Task: estimate the r2SCAN result for a two-dimensional crystal of titanium diselenide (remark: without LO-TO splitting).
Answer: highest Γ-point phonon frequency 309 cm-1

Q: What does GW (G₀W₀@PBE) give for Al3PAs2 in P3m1, No. 156?
A: The computed bandgap energy is 2.0 eV.

Task: estimate the PBEsol result for TaVO5 in P2/m, No. 10.
Answer: computed direct gap Eg,dir 1.057 eV

Task: estimate the PBEsol result for ordered Cd0.25Zn0.75F2 in C2/m, No. 12.
Answer: a-axis lattice constant 9.518 Å, lattice constant b 6.475 Å, cell length c 4.861 Å, volumetric mass density 5.105 g/cm3, average nearest-neighbor distance 2.042 Å and β angle of the conventional unit cell 90.59 °

Q: What does EAM (force field) give for L11 NiCu (at p = 1.5 GPa)?
A: The volume per atom is 11 Å3/atom.

Task: estimate the PBE result for zinc-blende gallium(III) arsenide in F-43m, No. 216.
Answer: modulus of rigidity (Hill average) 40.44 GPa, Young's modulus (Voigt–Reuss–Hill average) 99.19 GPa, C11 98.74 GPa, C12 41.28 GPa and C44 50.85 GPa
When it is measured, the shear modulus is 46.6 GPa, the Young's modulus is 118 GPa, the C11 is 118 GPa (293 K), the C12 is 53.8 GPa (zincblende, 300 K, recommended value) and the C44 is 59.8 GPa (300 K).

Task: estimate the SevenNet-0 (machine-learned potential) result for K3NaTe2O6 in P-3.
Answer: volume per atom 20 Å3/atom

Q: What does PBEsol give for PdCdGa4Bi4 in C222, No. 21 (at p = 4.5 GPa)?
A: The volume per atom is 23 Å3/atom.

Task: estimate the PBE result for magnesium sulphide in P63mc, No. 186.
Answer: reciprocal of the direction-averaged inverse hole effective mass 0.771 m₀

Task: estimate the PBEsol result for PtNi3Si4 in R3.
Answer: volume per atom 12 Å3/atom

Task: estimate the PBEsol result for La3Mg in Pm-3m, No. 221.
Answer: volume per atom 32 Å3/atom

Q: What does MACE-MPA-0+D3(BJ) (machine-learned potential) give for CrNbF6 in I4/mmm (+3% biaxial strain in the (001) plane)?
A: The volume per atom is 19 Å3/atom.
Experiment gives unstrained CrNbF6 (I4/mmm) a volume of 16.22 Å³/atom (293 K, diffraction).

Q: What does SevenNet-l3i5 (machine-learned potential) give for ordered Sc0.5Ga0.5N in R-3m, No. 166 (-1.5% [11-20] uniaxial strain)?
A: The volume per atom is 11 Å3/atom.

Task: estimate the PBEsol result for GeSi3O8 in Immm (+1.5% biaxial strain in the (001) plane, other dimensions held).
Answer: min. optical phonon freq. at Γ (imag. as negative) 212.2 cm-1, average high-frequency dielectric constant 3.738 and isotropically averaged refractive index n(λ → ∞) 1.933

Task: estimate the LDA result for germanium tetrahydride in Cmcm, No. 63.
Answer: volume per atom 8 Å3/atom

Task: estimate the PBEsol result for B2 rhodium aluminide in Pm-3m, No. 221.
Answer: density of states within about 0.2 eV of the Fermi energy 0.268 states/eV per atom, average Fermi velocity 5.149 10⁵ m/s, modulus of rigidity (Hill average) 95.88 GPa, Young's modulus (Voigt–Reuss–Hill average) 249.4 GPa, C11 305.0 GPa and C12 160.3 GPa

Q: What does PBE give for ordered Hg0.5Zn0.5S0.5Se0.5 in R3m, No. 160 ((0001) plane strained biaxially by +3%)?
A: The energy difference ΔE with respect to the unstrained lattice is 10.63 meV/atom and the mean biaxial stress (tension positive) is 2.373 GPa.

Task: estimate the r2SCAN result for ordered Sn0.125Si0.875 in P-43m, No. 215.
Answer: polycrystalline Poisson's ratio ν (Hill average) 0.219, theoretical Vickers hardness (Hv, empirical model) 9.087 GPa, longitudinal sound velocity vl (polycrystalline) 7.448 km s⁻¹, polycrystalline transverse sound velocity 4.466 km s⁻¹ and elastic Debye temperature θD 527.4 K

Q: What does LAK give for HfAlC2 in R-3m, No. 166 ((0001) plane strained biaxially by +1%)?
A: The volume per atom is 11 Å3/atom.

Task: estimate the PBE result for GdPtHgMg in F-43m, No. 216 (lattice fixed to that of GdPtHgCd).
Answer: total magnetic moment per atom 1.8 Bohr magnetons per atom

Task: estimate the WC result for NaNbN2 in R-3m (+1% biaxial strain in the (0001) plane).
Answer: computed direct gap Eg,dir 1.208 eV

Task: estimate the PBEsol result for Na3Cl2Br in I4/mmm, No. 139 ((110) plane strained biaxially by +1%).
Answer: static relative permittivity 7

Task: estimate the PBE result for AlB4N4P in R3m (+1.5% biaxial strain in the (0001) plane).
Answer: density of states within about 0.2 eV of the Fermi energy 0.026 states/eV per atom, energy difference ΔE with respect to the unstrained lattice 5.802 meV/atom and mean biaxial stress (tension positive) 7.826 GPa

Q: What does rev-vdW-DF2 give for TaSnPtS6 in P3m1, No. 156?
A: The min. optical phonon freq. at Γ (imag. as negative) is 23.08 cm-1.

Q: What does rev-vdW-DF2 give for a sheet of SnBi2Se4 (remark: doubtful)?
A: The work function Φ is 5.1 eV.

Task: estimate the GW (G₀W₀@PBE) result for PbZrN2 in P3m1, No. 156 (at p = 6 GPa).
Answer: computed bandgap energy 0.9 eV

Q: What does HSE06 give for a two-dimensional crystal of vanadium disulfide?
A: The total magnetic moment per atom is 0.3 Bohr magnetons per atom.

Task: estimate the PBEsol result for gamma-lithium metaborate (-1% [001] uniaxial strain).
Answer: static relative permittivity 8

Q: What does LDA give for PbSi4C3Ge2 in P3m1, No. 156?
A: The density of states within about 0.2 eV of the Fermi energy is 0.178 states/eV per atom.

Task: estimate the PBEsol result for ordered YGa0.5Al0.5N2 in Cm, No. 8.
Answer: enthalpy of formation -1.1 eV per atom

Task: estimate the PET-OMat-S (machine-learned potential) result for KSrWNbO6 in F-43m, No. 216.
Answer: bulk modulus B 168 GPa

Q: What does MACE-MPA-0 (machine-learned potential) give for Fe2CoPt3Ni2 in Pmm2, No. 25?
A: The modulus of rigidity (Hill average) is 90.75 GPa and the Young's modulus (Voigt–Reuss–Hill average) is 238.8 GPa.